Computed values

* MoIrCo2 [Amm2, orthorhombic]: MACE-MPA-0 (machine-learned potential) V/N 12.8 Å^3/atom
* VCuAl [P4/nmm, tetragonal]: r²SCAN V/N 13.2 Å^3/atom
* Hf2ZrSnS7Te [Cm, monoclinic], 1 + 1 superlattice: r²SCAN+D3(BJ) V/N 24.0 Å^3/atom
* FeNiZn4CdAg [Pmmm], 1 + 1 superlattice: GGA-PBEsol V/N 13.9 Å^3/atom
* Hf2Ta2InGa [P2/m, monoclinic], 1 + 1 superlattice: GGA-PBEsol V/N 18.9 Å^3/atom
* InGaAl2Sb2As2 [P222, orthorhombic], 2 + 2 superlattice: r²SCAN V/N 22.1 Å^3/atom
* CoAgCu4 [C2/m, monoclinic], 2 + 2 superlattice: GGA-PBEsol V/N 12.2 Å^3/atom
* WMoRuRh [P4/mmm, tetragonal], 2 + 2 superlattice: PET-OMat-S (machine-learned potential) V/N 14.9 Å^3/atom
* CuInBr4 [I-4, tetragonal]: GGA-PBEsol V/N 30.7 Å^3/atom
* ordered Hf0.5Ti0.5Ir [Pmma, orthorhombic], 4 + 4 superlattice: r²SCAN V/N 16.1 Å^3/atom
* Au8CuAgIn2 [Pmma, orthorhombic], 2 + 2 superlattice: PET-OMat-S (machine-learned potential) V/N 18.3 Å^3/atom
* hexagonal close-packed Ta: vdW-DF3-opt1 V/N 18.2 Å^3/atom [expt.: Ta (P-421m): volume = 18.41 Å³/atom (diffraction)]
* Ag2SnAsSe4 [P1, triclinic]: PET-OMAD-S (machine-learned potential) V/N 21.7 Å^3/atom
* Li2RuIrNi2Ga2 [P-4m2, tetragonal], 1 + 1 superlattice: r²SCAN V/N 12.1 Å^3/atom
* CoPdSi2 [Pmn21], 2 + 2 superlattice: MACE-MPA-0 (machine-learned potential) V/N 13.2 Å^3/atom
* MgZnC [P4/nmm, tetragonal], 3 + 3 superlattice: TM V/N 12.1 Å^3/atom
* rock-salt HgTe [Fm-3m]: DFT-LDA V/N 26.2 Å^3/atom [expt.: HgTe (F-43m): volume = 33.85 Å³/atom (diffraction)]
* Mn2CoNiSi2 [P21/c], 2 + 2 superlattice: r²SCAN V/N 12.0 Å^3/atom
* MnFeCoGa [I-4m2], 3 + 3 superlattice: r²SCAN V/N 12.4 Å^3/atom
* HfTiPd2Ni2Al2 [Pmn2_1, orthorhombic], 2 + 2 superlattice: MACE-MPA-0 (machine-learned potential) (remark: doubtful: it relaxed to a cell whose proportions differ from the given one's by over 8%) V/N 14.7 Å^3/atom
* CrMoCN [P-3m1, trigonal]: r²SCAN V/N 9.2 Å^3/atom
* Li3AgH4Se2S2 [P1, triclinic], 1 + 1 superlattice: HSE V/N 17.7 Å^3/atom
* HfFeZn2Ag2 [P-4m2], 2 + 2 superlattice: r²SCAN V/N 16.3 Å^3/atom
* CaZnP [C2/m]: BLYP+D3(BJ) V/N 20.3 Å^3/atom
* Ba2H2O2BrCl [P3m1, trigonal], 1 + 1 superlattice: MACE-MPA-0 (machine-learned potential) V/N 23.9 Å^3/atom
* Au6CuPdIn2 [P3m1, trigonal], 1 + 1 superlattice: r²SCAN V/N 19.6 Å^3/atom
* Ni4InSb [F-43m, cubic]: GGA-PBEsol V/N 13.6 Å^3/atom
* IrSiP [Pmn2_1, orthorhombic]: r²SCAN0 V/N 14.9 Å^3/atom
* NiPtAu2Ag4 [Pc, monoclinic], 2 + 2 superlattice: EAM (force field) V/N 15.9 Å^3/atom
* Zr3AlB [Pm-3m, cubic]: r²SCAN V/N 19.6 Å^3/atom
* Sr2MgH6 [P-3m1]: r²SCAN V/N 12.1 Å^3/atom
* PtNi4 [I4/m, tetragonal]: r²SCAN V/N 11.6 Å^3/atom